Calculated properties

HSE06 gives CsPuTaO6 in Imma a calculated least direct gap of 2.46 eV.
r²SCAN+rVV10 predicts that C4H9NO3 in P212121 has an energy of formation of -0.5 eV/atom. Measurements on it find a formation enthalpy of -776.3 kJ/mol.
r²SCAN+U shifted to the HSE06 gap predicts that LiBaVF6 in C2 has a refractive index at 589 nm (at 15° from a) of 1.47, a refractive index at 589 nm (along b) of 1.48 and a refractive index at 589 nm (at 15° from c) of 1.49.
r²SCAN predicts that MgCd2S3 in Cmc2_1 has a hole mass (along b) of 1.5 m_e, a hole mass (along a) of 1.6 m_e and a hole mass (along c) of 1.7 m_e.
r²SCAN gives Li2BaMg2Ge2 in R-3m a states at the Fermi level of 0.054 per eV per atom.
r²SCAN+rVV10 gives Ba2Sn2As2P in C2/m a states at the Fermi level of 0.17 per eV per atom.
r²SCAN predicts that YMnFeP2 in I-4m2 has a shear modulus of 70.5 GPa, a Young's modulus of 168 GPa, a Poisson ratio of 0.19, a density of 5.85 g/cm³, a hydrostatic bulk modulus of 80.5 GPa and a universal anisotropy index of 1.5.
r²SCAN+rVV10 predicts that Rb3TeS2 in P-62m has a distance to the next valence band of 0.00 eV.